Mg₃ZnTe₄ (P4̄3m) was studied in DFT-LDA, where its V/N equals 31.1 Å^3/atom. CuInPI (I2₁2₁2₁) was studied in DFT-LDA, where its V/N equals 25.8 Å^3/atom. In the lab, InN (P63mc) shows a volume of 15.39 Å³/atom (diffraction). rock salt indium nitride (Fm3̄m) was studied in GGA-PBE, where its V/N equals 13.0 Å^3/atom. Within PET-MAD-S 1.6+D3(BJ) (machine-learned potential), Ga₅P₂As₃ (Cm) (+4.5% uniaxial strain along [100]) is found to have a V/N of 22.0 Å^3/atom. AlYLu₂O₆ (R32) was studied in GGA-PBEsol, where its V/N equals 13.0 Å^3/atom. Within PET-OMat-S (machine-learned potential), Fe₆PdPt (P4/mmm) is found to have a V/N of 13.0 Å^3/atom. In the lab, ZrSiS (P4/nmm) shows a volume of 16.86 Å³/atom (diffraction). Within GGA-PBEsol, zirconium silicon sulfide (P4/nmm) is found to have a V/N of 16.6 Å^3/atom. InGa₃N₂As₂ (Pm) was studied in WC, where its V/N equals 17.8 Å^3/atom. Within GGA-PBE, Sn₂Ge₃Si₃ (Pm) (-1.2% biaxial strain in the (001) plane) is found to have a V/N of 24.9 Å^3/atom. InSbSe₂Te (R3m) was studied in DFT-LDA, where its V/N equals 26.6 Å^3/atom. Within SevenNet-l3i5 (machine-learned potential), Sr₂PtTeO₆ (I4/m) (-1.5% biaxial strain in the (100) plane) is found to have a V/N of 13.7 Å^3/atom. Ga₂InN₃ (P3̄m1) (+1% uniaxial strain along [11-20]) was studied in GGA-PBE, where its V/N equals 10.9 Å^3/atom. YGaTl (P6̄2m) was studied in SevenNet-l3i5 (machine-learned potential), where its V/N equals 24.1 Å^3/atom. Experiment gives SnTe (Fm-3m) a volume of 31.11 Å³/atom (diffraction). rock-salt SnTe (Fm-3m) was studied in SevenNet-0 (machine-learned potential), where its V/N equals 32.9 Å^3/atom. Within GGA-PBE, Ta₂NbRu₃ (P4/mmm) (-3% biaxial strain in the (001) plane) is found to have a V/N of 15.7 Å^3/atom. Y2Cl3 (C2/m) (+1.2% biaxial strain in the (001) plane) was studied in GGA-PBE, where its V/N equals 27.6 Å^3/atom. In6O (R-3m) was studied in MACE-MPA-0 (machine-learned potential), where its V/N equals 32.7 Å^3/atom. Experiment gives unstrained Zn3As2 (Pn-3m) a volume of 19.61 Å³/atom (diffraction). Within GGA-PBE, zinc arsenide (Ia3̄) (-1% biaxial strain in the (001) plane) is found to have a V/N of 21.0 Å^3/atom. Ga₆N₅P (P3m1) was studied in GFN1-xTB (tight binding), where its V/N equals 14.7 Å^3/atom. Within PET-OMat-S (machine-learned potential), CdSnSTe (R3m) is found to have a V/N of 27.2 Å^3/atom. Experimentally, Au (Fm-3m) at ambient pressure has a volume of 16.96 Å³/atom (diffraction). Au (Fm-3m) (at 4 GPa) was studied in r²SCAN, where its V/N equals 17.4 Å^3/atom. Within SCAN, wurtzite SiGe is found to have a V/N of 21.3 Å^3/atom. In the lab, unstrained NdOF (R-3m) shows a volume of 14.74 Å³/atom (diffraction). Within CHGNet 0.3.0 (machine-learned potential), rhombohedral neodymium oxyfluoride (-4.5% biaxial strain in the (0001) plane) is found to have a V/N of 14.6 Å^3/atom. Within DFT-LDA, CaMgCo₂Al₈ (Cmmm) (+2% biaxial strain in the (001) plane) is found to have a V/N of 17.2 Å^3/atom.